Simulation summary

Task: estimate the HSEsol result for AuSi (Immm).
Answer: volume 17.5 Å³/atom

Task: estimate the PET-OMAD-S+D3(BJ) (machine-learned potential) result for monoclinic Bi1 Sb1 Se2 Te1 (#8).
Answer: bulk modulus 48 GPa
In experiments on Bi1 Sb1 Se2 Te1 (alloy, R-3m), the bulk modulus is 46.5 GPa (high-pressure X-ray diffraction).

Q: What does PET-MAD-S 1.6 (machine-learned potential) give for Sr2Cd2SiGe (P4mm)?
A: The lowest optical phonon at the zone centre (negative if imaginary) is 87.57 cm⁻¹.

Q: What does DFT-r2SCAN give for Sc2Ni2Ge (Immm) (+1% biaxial strain in the (010) plane)?
A: The density of states within about 0.2 eV of the Fermi level is 0.678 states/eV per atom, the energy relative to the unstrained cell is 2.157 meV/atom and the mean in-plane stress, positive in tension is 2.195 GPa.

Q: What does SevenNet-0 (machine-learned potential) give for tetragonal intermetallic Fe2Co3Pd (#99) (remark: doubtful: it relaxed to a cell whose proportions differ from the given one's by over 8%)?
A: The volume is 12.2 Å³/atom.

Task: estimate the DFT (LDA) result for WC-type VN.
Answer: volume 8.2 Å³/atom
Experiment gives VN (Fm-3m) a volume of 8.77 Å³/atom (diffraction).

Q: What does DFT-r2SCAN give for trigonal Al1 C1 N1 Zr3 (#164)?
A: The density of states within about 0.4 eV of the Fermi level is 0.365 states/eV per atom.

Task: estimate the DFT-PBEsol result for tetragonal C1 Mn4 P1 (#97) (remark: without LO-TO splitting).
Answer: top optical phonon 514 cm-1